Computed values

Within PET-OMat-S (machine-learned potential), ordered Ga0.25Al0.75 (Cmmm) (remark: without LO-TO splitting) is found to have a highest-frequency Γ mode without LO–TO splitting of 311 cm⁻¹. Au4Al5Sn3 (P-42m) was studied in PET-OMat-S (machine-learned potential) (remark: without LO-TO splitting), where its highest-frequency Γ mode without LO–TO splitting equals 294 cm⁻¹. potassium lutetium sulfide (KLuS2) (R-3m) (at 2 GPa) was studied in MACE-MPA-0 (machine-learned potential) (remark: without LO-TO splitting), where its highest-frequency Γ mode without LO–TO splitting equals 283 cm⁻¹. In the lab, KLuS2 (R-3m) at ambient pressure shows a highest zone-centre phonon of 287 cm⁻¹ (single crystal, 300 K, Raman). Cs2SnBr4Cl2 (I4/mmm) was studied in MACE-MPA-0 (machine-learned potential) (remark: without LO-TO splitting), where its highest-frequency Γ mode without LO–TO splitting equals 275 cm⁻¹. ordered Sn0.25Si0.75O2 (Fmm2) was studied in rigid-ion Morse (force field) (remark: without LO-TO splitting), where its highest-frequency Γ mode without LO–TO splitting equals 1058 cm⁻¹. tetragonal diplatinum silicide (+0.5% biaxial strain in the (001) plane) was studied in DFT (PBE) (remark: without LO-TO splitting), where its highest-frequency Γ mode without LO–TO splitting equals 327 cm⁻¹. Within PET-MAD-S 1.6 (machine-learned potential), Y2Sc3N5 (C2/m) (remark: without LO-TO splitting) is found to have a highest-frequency Γ mode without LO–TO splitting of 615 cm⁻¹. Within PET-OMat-S (machine-learned potential), In3Bi (Fm-3m) (on the lattice of Li3Bi) (remark: without LO-TO splitting) is found to have a highest-frequency Γ mode without LO–TO splitting of 178 cm⁻¹. Within SevenNet-0 (machine-learned potential), ordered Ta0.5Nb0.5N (P-6) (remark: without LO-TO splitting) is found to have a highest-frequency Γ mode without LO–TO splitting of 596 cm⁻¹. InGaPSb (P3m1) (at 6 GPa) was studied in PET-OMAD-S+D3(BJ) (machine-learned potential) (remark: without LO-TO splitting), where its highest-frequency Γ mode without LO–TO splitting equals 380 cm⁻¹. Within SevenNet-0 (machine-learned potential), a two-dimensional structure of platinum diselenide (PtSe2) (+1% biaxial strain in its plane) (remark: without LO-TO splitting) is found to have a highest-frequency Γ mode without LO–TO splitting of 166 cm⁻¹. Within PET-MAD-S 1.6 (machine-learned potential), WMo2 (P-3m1) (+1% biaxial strain in the (0001) plane, other dimensions held) (remark: without LO-TO splitting) is found to have a highest-frequency Γ mode without LO–TO splitting of 191 cm⁻¹. Within DFT (LDA), Cd2SeTe (R3m) (remark: without LO-TO splitting) is found to have a highest-frequency Γ mode without LO–TO splitting of 184 cm⁻¹. Within PET-OMat-S (machine-learned potential), NiPtAg2Co4 (P4/mmm) (remark: without LO-TO splitting) is found to have a highest-frequency Γ mode without LO–TO splitting of 260 cm⁻¹. MoTa2 (P-3m1) (on the lattice of NbTa2) was studied in DFT (PBE) (remark: without LO-TO splitting), where its highest-frequency Γ mode without LO–TO splitting equals 174 cm⁻¹. ordered Cs0.5Li1.5S (P-3m1) was studied in WC (remark: without LO-TO splitting), where its highest-frequency Γ mode without LO–TO splitting equals 681 cm⁻¹. stishovite (SiO2) (P42/mnm) (-1.5% uniaxial strain along [100]) was studied in DFT (PBEsol) (remark: without LO-TO splitting), where its highest-frequency Γ mode without LO–TO splitting equals 934 cm⁻¹. When unstrained SiO2 (rutile (stishovite), P42/mnm) is measured, the highest zone-centre phonon is 967 cm⁻¹ (Raman scattering). Within MACE-MPA-0 (machine-learned potential), ordered Sn0.75Si0.25O2 (Immm) (remark: without LO-TO splitting) is found to have a highest-frequency Γ mode without LO–TO splitting of 772 cm⁻¹. ordered Si0.5Sn0.5 (P63mc) (+1% uniaxial strain along [1-100]) was studied in GFN1-xTB (tight binding) (remark: without LO-TO splitting), where its highest-frequency Γ mode without LO–TO splitting equals 360 cm⁻¹. Within PET-OMat-S (machine-learned potential), ordered GaP0.25As0.75 (Amm2) (-1.5% biaxial strain in the (001) plane) (remark: without LO-TO splitting) is found to have a highest-frequency Γ mode without LO–TO splitting of 330 cm⁻¹. Within MACE-MPA-0+D3(BJ) (machine-learned potential), ordered MoS1.75Se0.25 (Cm) (remark: without LO-TO splitting) is found to have a highest-frequency Γ mode without LO–TO splitting of 484 cm⁻¹. gray antimony (Sb) (-1% uniaxial strain along [11-20]) was studied in DFT (PBEsol) (remark: without LO-TO splitting), where its highest-frequency Γ mode without LO–TO splitting equals 140 cm⁻¹. Measurements on unstrained Sb (rhombohedral beta-antimony, R-3m) find a highest zone-centre phonon of 150.1 cm⁻¹ (Raman microscopy). Within DFT (PBEsol), ordered Sc0.75Al0.25N (Cmmm) (-1.6% biaxial strain in the (001) plane) (remark: without LO-TO splitting) is found to have a highest-frequency Γ mode without LO–TO splitting of 713 cm⁻¹. Within DFT (PBE), tungsten trioxide (WO3) (P4/nmm) (-3% biaxial strain in the (001) plane, other dimensions held) (remark: without LO-TO splitting) is found to have a highest-frequency Γ mode without LO–TO splitting of 1137 cm⁻¹. Within DFT (PBEsol), ZnSnS2 (Pmm2) (remark: without LO-TO splitting) is found to have a highest-frequency Γ mode without LO–TO splitting of 228 cm⁻¹. Within DFT (PBEsol), alpha-lithium oxide (+2.4% biaxial strain in the (001) plane) (remark: without LO-TO splitting) is found to have a highest-frequency Γ mode without LO–TO splitting of 541 cm⁻¹. In the lab, unstrained Li2O (antifluorite, Fm-3m) shows a highest zone-centre phonon of 520 cm⁻¹ (powder, Raman spectroscopy). ScPS4 (I-4) was studied in PET-OMAD-S (machine-learned potential) (remark: without LO-TO splitting), where its highest-frequency Γ mode without LO–TO splitting equals 537 cm⁻¹. cubic rubidium hexafluorosilicate (Fm-3m) (-0.5% uniaxial strain along [001]) was studied in DFT (PBE) (remark: without LO-TO splitting), where its highest-frequency Γ mode without LO–TO splitting equals 687 cm⁻¹. In experiments on unstrained Rb2SiF6 (Fm-3m), the highest zone-centre phonon is 732 cm⁻¹ (powder, infrared absorption in Nujol mull). Within MACE-MPA-0 (machine-learned potential), Hg6ZnS7 (I-4m2) (remark: without LO-TO splitting) is found to have a highest-frequency Γ mode without LO–TO splitting of 254 cm⁻¹. Hg3S2Se (P3m1) was studied in DFT (PBEsol) (remark: without LO-TO splitting), where its highest-frequency Γ mode without LO–TO splitting equals 271 cm⁻¹. Within SevenNet-l3i5 (machine-learned potential), rock-salt lead telluride (remark: without LO-TO splitting) is found to have a highest-frequency Γ mode without LO–TO splitting of 44 cm⁻¹. Experimentally, it has a highest zone-centre phonon of 18 cm⁻¹ (rock salt, 5 K, optical spectroscopy). Li2CdNb2O7 (I4/mmm) was studied in MACE-MPA-0 (machine-learned potential) (remark: without LO-TO splitting), where its highest-frequency Γ mode without LO–TO splitting equals 746 cm⁻¹.